Simulation summary

compound	space group	method	remark	result	measured
Ba2CPNIBr	Pm	HLE17	doubtful	average electron effective mass 2.06 m_0	-
cubic PdSi2	Fm-3m, cubic	PET-MAD-S 1.6 (machine-learned potential)	-	minimum optical phonon frequency ω_min at the Γ point (imaginary modes negative) 233.8 cm^-1	-
tetragonal Al3Co3NbTa	P4mm, tetragonal	HSE06 hybrid DFT	-	theoretical electronic band gap 0.0 eV	-
orthorhombic CO2	Pbcn, orthorhombic	r²SCAN+D3(BJ)	doubtful: two programs disagree under rVV10	volume 14 Å^3/atom	CO2 (Pa-3): volume 14.82 Å³/atom (150 K, diffraction)